Computed values

monoclinic Ge<sub>2</sub>Sb<sub>2</sub>S<sub>5</sub> (Cm) / GGA-PBEsol / average volume per atom 22.5 Å^3/atom
tetragonal InSbO<sub>4</sub> (indium antimonate) (P-4m2), at 2 GPa / GGA-PBEsol / average volume per atom 11.3 Å^3/atom
rhombohedral CdHgAsBr (R3m), -1.2% uniaxial strain along [0001] / PET-OMat-S+D3(BJ) (machine-learned potential) / average volume per atom 31.2 Å^3/atom
orthorhombic ZnSnPAs (Pmm2), -1% uniaxial strain along [010] / GGA-PBE / average volume per atom 24.6 Å^3/atom
BaSrZr2O6 (P4/mmm), at 4 GPa / PET-OMat-S (machine-learned potential) / average volume per atom 14.5 Å^3/atom
rock-salt RbBr (Fm-3m) / r²SCAN / average volume per atom 41.5 Å^3/atom; vs experiment: volume 40.65 Å³/atom (diffraction)
Ruddlesden–Popper Sr<sub>3</sub>V<sub>2</sub>O<sub>7</sub> / r²SCAN / average volume per atom 12.3 Å^3/atom
K3CoF5 (I4/mcm) / PBE+U / average volume per atom 18.1 Å^3/atom
Sn4SiGe3 (P3m1) / GGA-PBEsol / average volume per atom 28.1 Å^3/atom
hexagonal Co<sub>2</sub>Pd (P-6m2) / EAM (force field) / average volume per atom 12.6 Å^3/atom
GaAlB2N4 (P3m1), at 2 GPa / PBE+D3(BJ) / average volume per atom 9.7 Å^3/atom
monoclinic Li<sub>5</sub>SbO<sub>5</sub> (C2/m) / PET-OMAD-S+D3(BJ) (machine-learned potential) / average volume per atom 9.4 Å^3/atom; vs experiment: volume 9.64 Å³/atom (diffraction)